According to r²SCAN, Ti2NbN3 in C2/m has a near-Fermi-level density of states (DOS, window half-width ≈ 0.4 eV) of 0.407 states/eV per atom.
At the PBEsol level, In2GaAlP4 in Pmm2 shows a mean atomic volume of 23 A^3/atom.
At the PBE level, Ga3AlO6 in Cm (ε_biax = +3% in the (001) plane) shows a longest O–X distance (X = first-shell neighbor) of 2.139 angstrom and a strain component in the direction normal to (001) of -1.514 %.
At the rigid-ion Morse (force field) level, SnSiO4 in F-43m shows a polycrystalline longitudinal elastic wave velocity vl of 7.048 km s⁻¹, a vt (polycrystal) of 3.004 km s⁻¹ and a ΘD (elastic) of 357.9 K.
As measured, unstrained ZrO2 (P42/nmc) has a volume of 11.13 Å³/atom (diffraction). At the rigid-ion Morse (force field) level, tetragonal zirconia (ε_biax = -1.2% in the (001) plane) (remark: doubtful) shows a mean atomic volume of 11 A^3/atom.
At the MACE-MPA-0+D3(BJ) (machine-learned potential) level, Al4PAs3 in Cm ((001) biaxial strain, ε∥ = -2.25%, ε⊥ = 0) shows a strain energy per atom of 14.11 meV atom⁻¹ and an average in-plane normal stress (+ tensile, − compressive) of -4.675 GPa.
According to PET-OMat-S (machine-learned potential), In3AlP3As in Amm2 has a mean atomic volume of 21 A^3/atom.
According to PET-OMat-S (machine-learned potential), NaAlSi in P4/nmm (+0.5% biaxial strain in the (110) plane) (remark: without LO-TO splitting) has a top zone-centre optical mode of 373 cm⁻¹.
At the LDA level, MnNiAg2 in P4/mmm shows a mean atomic volume of 14 A^3/atom.
At the PBE level, an ultrathin sheet of Mo2S3Te (in-plane εxx = εyy = -3%) (remark: doubtful) shows a CBM effective mass of 0.99 m_e.
According to PBE, C14 NbCo2 in P63/mmc (remark: doubtful) has a magnetic moment of 0.5 μB per atom.
In the lab, MgGeO3 (C2/c) at ambient pressure shows a volume of 10.88 Å³/atom (293 K, diffraction). At the PBE+D3(BJ) level, magnesium metagermanate in P4mm (at a pressure of 1 GPa) shows a mean atomic volume of 11 A^3/atom.
According to r²SCAN, Hf3TiB4 in Cmmm (at a pressure of 6 GPa) has a near-Fermi-level density of states (DOS, window half-width ≈ 0.2 eV) of 0.480 states/eV per atom.
At the PBEsol level, Pb3Ti2O7 in I4/mmm shows a lowest Γ-point phonon frequency excluding acoustic modes (imaginary reported as negative) of -123.8 cm⁻¹.
At the SevenNet-0 (machine-learned potential) level, VTiCN in P4/mmm (+3.6% shear strain between [001] and [110]) shows a strain energy per atom of 3.354 meV atom⁻¹ and a shear stress τ of 3.147 GPa.
According to PBEsol, InGa2N3 in P3m1 (ε_biax = -1% in the (0001) plane) has a strain component in the direction normal to (0001) of 0.557 %.